compound	symmetry	case	theory	remark	result	expt.
AlGaIn6Se8	Amm2	-	DFT (r2SCAN)	-	volumetric mass density 5.199 g/cm^3; average nearest-neighbour interatomic distance 2.615 Å; unit cell dimension a 11.63 Å; b lattice parameter 11.92 Å; unit cell dimension c 6.532 Å; ⟨d⟩ from the Se site to its 2 NNs 2.517 Å	-
IrSi4Ti3	Pm	(001)-plane biaxial strain: +1%	DFT (r2SCAN)	-	longest Ir–neighbour distance in the first coordination sphere 2.676 Å; (001) out-of-plane strain -1.134 %	-
FeB-type zirconium monosilicide	-	(010)-plane biaxial strain: +0.75%	DFT (PBE)	-	average DOS within approximately ±0.2 eV of the Fermi level 0.278 states/eV per atom; strain energy Es 1.647 meV atom⁻¹; mean in-plane stress (negative in compression) 1.935 GPa	-
AlAs2Tl	P4/mmm	at a pressure of 4.5 GPa	PET-MAD-S 1.6 (machine-learned potential)	-	lowest zone-centre optic mode frequency (negative when imaginary) 44.29 cm-1	-
B2 ruthenium monoaluminide	-	(001)-plane biaxial strain: -1.2%	DFT (r2SCAN)	-	calculated bandgap energy 0.00 eV	unstrained RuAl (Pm-3m): band gap = 0 eV (metallic, no gap)
C2TaTi	Pmmn	[001], [100] shear strain component = +4.5%	DFT (PBEsol)	-	average DOS within approximately ±0.2 eV of the Fermi level 0.300 states/eV per atom; strain energy Es 17.76 meV atom⁻¹; shear stress 11.97 GPa	-
CoFeO2	P4/mmm	(001)-plane biaxial strain: +1.5%	DFT (PBEsol)	not the ground state	mean atomic volume 9.5 A^3/atom	-
InN2Y	P4/mmm	(001)-plane biaxial strain: +2%	DFT (PBEsol)	-	unit cell dimension a 3.440 Å; unit cell dimension c 4.710 Å; volumetric mass density 6.905 g/cm^3; average nearest-neighbour interatomic distance 2.355 Å; minimum first-shell coordination distance d_min of N 2.355 Å; longest N–neighbour distance in the first coordination sphere 2.432 Å	-
Be5Pd	F-43m	-	DFT (r2SCAN)	-	mean atomic volume 9.0 A^3/atom	-
PbGeSSe	Pmc21	-0.5% biaxial strain in the (010) plane	LAK	doubtful: it relaxed to a cell whose proportions differ from the given one's by over 8%	mean atomic volume 27.6 A^3/atom	-
Br3Cl3Cs2Mo	R3m	-	AM05	-	average DOS within approximately ±0.2 eV of the Fermi level 0.739 states/eV per atom; spin polarization near EF 100 %; largest single-site spin moment (m_max) 1.712 μ_B	-
rock salt tantalum(IV) carbide	Fm-3m	-0.75% uniaxial deformation along [111]	DFT (PBE)	doubtful: it includes the strain energy of another functional's geometry	strain energy Es 2.417 meV atom⁻¹	-
ordered Ge0.75Si1.25C	Pm	(100)-plane biaxial strain: -1.6%	DFT (r2SCAN)	-	unit cell dimension a 4.936 Å; b lattice parameter 2.953 Å; unit cell dimension c 11.00 Å; volumetric mass density 4.213 g/cm^3; average nearest-neighbour interatomic distance 1.920 Å; minimum first-shell coordination distance d_min of Si 1.829 Å	-
CsPt2Se3	R-3m	-	DFT (LDA)	-	mean atomic volume 27.0 A^3/atom	-
C3Ta2Ti	Immm	-	DFT (PBE)	-	longest Ti–neighbour distance in the first coordination sphere 2.218 Å	-
arsenic(III) telluride (As2Te3)	C2/m	-	PBE+D3(BJ)	-	G_VRH 25.68 GPa; aggregate Young's modulus Y (VRH) 61.92 GPa; νH 0.205	-
WMoSe4	P21/m	-	SCAN	doubtful: it includes the strain energy of another functional's geometry	formation enthalpy -0.50 eV/atom	-
PtSe2Te2W	P2/m	-	rev-vdW-DF2	-	formation enthalpy -0.10 eV/atom	-
AgCl6Cs2Y	P4/mmm	-	DFT (PBEsol)	without LO-TO splitting	top zone-centre optical mode 286 cm-1	-
Mo2SSe2Te	P21/m	+2.4% biaxial strain in the (001) plane, other dimensions held	PBE+D3(BJ)	-	calculated bandgap energy 0.63 eV	-
CoMnO2	I41/amd	-	DFT (PBEsol)	-	net spin moment 1.69 μ_B/atom	-
GaO3Sc	R-3c	-	WC	-	G_VRH 73.47 GPa; aggregate Young's modulus Y (VRH) 191.3 GPa; elastic stiffness c11 319.2 GPa; elastic stiffness c12 161.3 GPa; elastic stiffness c13 98.55 GPa	-
MoPtS2Te2	P-6m2	-	PBE+D3(BJ)	-	average DOS within approximately ±0.2 eV of the Fermi level 0.564 states/eV per atom	-
Fe2Co4InAl	R-3m	+1.2% biaxial strain in the (0001) plane	DFT (PBEsol)	-	net spin moment 1.25 μ_B/atom	-